zircon-type ScVO4 [I41/amd]
functional: r2SCAN+rVV10
cell volume per atom: 11.6 Å^3/atom
experimental value: volume 11.79 Å³/atom (296 K, diffraction)

ZnNaRbP2O7 [P2_1/c]
functional: r2SCAN
cell volume per atom: 14.6 Å^3/atom

MgTl2Se2 [R-3m]
functional: r2SCAN+rVV10
cell volume per atom: 27.4 Å^3/atom

CoCd15Cu32O64 [P1]
functional: r2SCAN+U
cell volume per atom: 10.6 Å^3/atom

W11Cr5 [Pm]
functional: r2SCAN
cell volume per atom: 14.8 Å^3/atom

Au11SrGe [C2/m]
functional: r2SCAN
cell volume per atom: 19.3 Å^3/atom

K2PdC2 [P-3m1]
functional: r2SCAN
cell volume per atom: 23.8 Å^3/atom

Ge2MoO6 [C2/c]
functional: r2SCAN+U
cell volume per atom: 13.2 Å^3/atom

Pt7Li [Fm-3m]
functional: LDA
cell volume per atom: 14.3 Å^3/atom
experimental value: volume 14.41 Å³/atom (diffraction)

Cr2Mo [Fd-3m]
functional: r2SCAN
cell volume per atom: 12.9 Å^3/atom

MnFe3Al4 [Im-3m]
functional: PBEsol
cell volume per atom: 11.7 Å^3/atom

CuPt2Nb [Pmmn]
functional: r2SCAN
cell volume per atom: 14.9 Å^3/atom